How well do first-principles methods describe Na5In2Te6 (Cmc21)?

Volume. In the lab it is 31.40 Å³/atom (diffraction). Calculations give 30.9 Å³/atom with r2SCAN+rVV10.